Simulation summary

rock-salt SrO [Fm-3m] was studied in rigid-ion Morse (force field), where its volume equals 17.0 Å3/atom. In the lab, SrO (Fm-3m) shows a volume of 17.18 Å³/atom (diffraction).